Simulation summary

trigonal W2Ge (P-3m1) by HISS+SOC → near-Fermi-level density of states (DOS, window half-width ≈ 0.2 eV) 0.410 states/eV per atom, mean Fermi speed 7.139 10⁵ m/s
V2Co (I4/mcm) by RPA@r2SCAN → formation enthalpy 0.0 eV per atom
alpha-CdP2, uniaxial ε_[010] = -1.5%, ε_⊥ = 0 by PBEsol+D3 → calculated band gap 1.4 eV; vs measured: unstrained CdP2 (P43212): band gap 2.06 eV (single crystal, 300 K)
rhombohedral InAl4N5 (R-3m) by HSE06 hybrid DFT → calculated smallest direct gap 4.625 eV; vs measured: Al0.8In0.2N (alloy, P63mc): band gap 4.24 eV (film, along c, 300 K, spectroscopic ellipsometry)
Mg2BeZnSe4 (I-42m) by HSE06 hybrid DFT → calculated band gap 3.3 eV
tetragonal TiHfCN (I-4m2) by HSE06 hybrid DFT → near-Fermi-level density of states (DOS, window half-width ≈ 0.2 eV) 0.223 states/eV per atom
orthorhombic TiV2Co6Sn3 (Immm), external pressure of 8 GPa by PET-OMat-S (machine-learned potential) → lowest zone-center optical phonon frequency (negative if imaginary) 95.61 cm⁻¹
cubic WRh3 (Pm-3m) by DFT (PBEsol) → volume 14 Å3/atom; vs measured: WRh3 (P63/mmc): volume 14.00 Å³/atom (diffraction)
trigonal BaSi2 (P-3m1) by LDA+SOC → calculated band gap 0.0 eV; vs measured: BaSi2 (orthorhombic): band gap 1.3 eV (polycrystal, resistivity vs temperature)
monoclinic SbScSeSTe (Cm) by r2SCAN+D3(BJ)-ATM → directionally averaged hole effective mass (harmonic mean) 0.488 m₀, E_mix (ref. SbScSe2Te and SbScS2Te, both Cm) 12.07 meV per atom
rhombohedral AuAgCl6 (R-3), (0001) in-plane biaxial strain of -1.5% by r2SCAN meta-GGA → lowest zone-center optical phonon frequency (negative if imaginary) 73.17 cm⁻¹
Ag2Ga2S3Te (C2) by revPBE0 → calculated band gap 2.6 eV
TaFeAuAl (F-43m) by r2SCAN meta-GGA (remark: not the ground state) → net magnetic moment μ 0.4 Bohr magnetons per atom
rhombohedral Hf2V3Pt (R-3m), uniaxial strain ε = -0.75% along [0001] by HSE06 hybrid DFT → volume 16 Å3/atom
Sc2AlF9 (P-3m1), -2.4% biaxial strain in the (0001) plane by DFT-LDA → volume 14 Å3/atom
HgHfBr6 (R-3), on the lattice of HgHfCl6 by r2SCAN0 → calculated smallest direct gap 3.636 eV
orthorhombic BeHF (I2_12_12_1), (100) biaxial strain, ε_∥ = -3%, ε_⊥ = 0 by r2SCANh → calculated smallest direct gap 8.039 eV
tetragonal YCuTl5 (P4/mmm), at the lattice parameters of YCuIn5 by r2SCAN meta-GGA (remark: without LO-TO splitting) → ω_max(Γ) 157 cm⁻¹
zinc-blende GaAs (F-43m) by AFQMC → K_0 84 GPa; vs measured: bulk modulus 75.2 GPa (300 K)
monoclinic AlInS2Se (Cc) by r2SCAN+D4 (remark: doubtful: it includes the strain energy of another functional's geometry) → E_mix (ref. In2S2Se and Al2S2Se, both I41md) -3.753 meV per atom
monoclinic BaPd2Sn (C2/m) by BLYP → near-Fermi-level density of states (DOS, window half-width ≈ 0.4 eV) 0.614 states/eV per atom
Ge6SiO8 (F-43m) by MACE-MPA-0 (machine-learned potential) → K_0 49 GPa
Ca4AsSbO (I4mm), -0.8% biaxial strain in the (100) plane by DFT (PBEsol) → energy relative to the unstrained structure 1.232 meV per atom, mean in-plane stress σ_∥ (positive = tensile) -0.961 GPa
MgLuNO (Pmc21), on the lattice of MgLaNO by r2SCAN meta-GGA → calculated smallest direct gap 2.115 eV
Ti3Mo2Si3C8 (P3m1) by BEEF-vdW → near-Fermi-level density of states (DOS, window half-width ≈ 0.4 eV) 0.362 states/eV per atom
cubic PoO2 (Fm-3m), (001) in-plane biaxial strain of +3% by SOGGA → calculated smallest direct gap 2.049 eV
trigonal BaMg2P2 (P-3m1) by HSE06 hybrid DFT → calculated band gap 1.8 eV
orthorhombic TiCuB (Cmcm), (001) in-plane biaxial strain of -2.25% by MACE-MPA-0 (machine-learned potential) → volume 11 Å3/atom
trigonal PbRuTeO6 (P312), external pressure of 5 GPa by DFT (PBEsol) → net magnetic moment μ 0.2 Bohr magnetons per atom
orthorhombic Mg4ZnS2Se3 (Imm2) by PET-OMat-S (machine-learned potential) → K_0 51 GPa
tetragonal HfZr2Ni3 (P4/mmm) by MS0 → near-Fermi-level density of states (DOS, window half-width ≈ 0.4 eV) 0.996 states/eV per atom
tetragonal RbNaCa2AsSb (P4mm) by r2SCAN meta-GGA → volume 36 Å3/atom